First-principles data

orthorhombic PtNO2F6 (Cmmm, no. 65) (at 6 GPa) was studied in LDA, where its calculated energy band gap equals 0.00 eV.

monoclinic Cd3Zn3S2Te4 (Cm, no. 8) was studied in HSE06, where its calculated energy band gap equals 1.02 eV.

4H-silicon carbide (+1.6% uniaxial strain along [11-20]) was studied in LDA, where its calculated energy band gap equals 2.01 eV. Experiment gives unstrained SiC (4H, P63mc) a band gap of 3.26 eV (below 5 K).

tetragonal YAlO2S (P4mm, no. 99) was studied in HSE06, where its calculated energy band gap equals 4.67 eV.

Within HSE06, orthorhombic Ga4NP2Sb (Pmm2, no. 25) is found to have a calculated energy band gap of 0.00 eV.

Within AM05+SOC, tetragonal Bi2O2Te (bismuth oxytelluride) (I4/mmm, no. 139) (+3% uniaxial strain along [001], other dimensions held) is found to have a calculated energy band gap of 0.00 eV.

monoclinic In2BiSbS4 (P2/m, no. 10) was studied in LDA, where its calculated energy band gap equals 0.00 eV.

Within HSE06, tetragonal TaN (tantalum nitride) (I41md, no. 109) is found to have a calculated energy band gap of 1.00 eV. When TaN (ε, hexagonal, P-62m) is measured, the band gap is 0 eV (a metal, no gap).

Within HISS+SOC, tetragonal Cu2ZnGeTe4 (I-4, no. 82) (+1% uniaxial strain along [100]) is found to have a calculated energy band gap of 0.76 eV.

monoclinic Au3AlGa2O6 (C2/m, no. 12) was studied in HSE06, where its calculated energy band gap equals 1.36 eV.

tetragonal TiCuSiP (P4/nmm, no. 129) was studied in HISS+SOC, where its calculated energy band gap equals 0.00 eV.

wurtzite beryllium sulfide was studied in HSE12s, where its calculated energy band gap equals 4.60 eV. Experiment gives BeS (F-43m) a band gap of 5.5 eV.

Within BEEF-vdW, rock-salt NbC (Fm-3m) (+2.25% uniaxial strain along [111], other dimensions held) is found to have a calculated energy band gap of 0.00 eV. Experiment gives unstrained NbC (NaCl type, Fm-3m) a band gap of 0 eV (a metal, no gap).

tetragonal Ni6SiAs (P4/mmm, no. 123) (on the lattice of Ni6SiSb) was studied in HISS, where its calculated energy band gap equals 0.00 eV.

Within LDA, rhombohedral ScMnFeCo3 (R3m, no. 160) is found to have a calculated energy band gap of 0.00 eV.

Within rSCAN, tetragonal CaTaIr (P4/nmm, no. 129) is found to have a calculated energy band gap of 0.00 eV.

Within TASK, w-boron nitride is found to have a calculated energy band gap of 6.29 eV. When BN (hexagonal, P63/mmc) is measured, the band gap is 5.8 eV (direct).

Within TASK, argutite (germanium dioxide) (+2.4% uniaxial strain along [110]) is found to have a calculated energy band gap of 2.99 eV. Experimentally, unstrained GeO2 (rutile, P42/mnm) has a band gap of 4.68 eV (10 K, optical absorption).

Within HSEsol, orthorhombic TiNb2Mo3 (Cmmm, no. 65) is found to have a calculated energy band gap of 0.00 eV.

SrMgZnSi2 (I-4m2) was studied in PBEsol, where its calculated energy band gap equals 0.00 eV.

Within r2SCAN, monoclinic Mg3Cu6Al2Ga (C2/m, no. 12) is found to have a calculated energy band gap of 0.00 eV.

rhombohedral BaMg2P2O8 (R-3, no. 148) was studied in r2SCAN+D4, where its calculated energy band gap equals 6.48 eV.

MgCdHgMnO4 (Cm) (on the lattice of MgCdHgZnO4) was studied in HSE06, where its calculated energy band gap equals 0.00 eV.

orthorhombic KLi2F3 (Immm, no. 71) was studied in HSE06, where its calculated energy band gap equals 9.37 eV.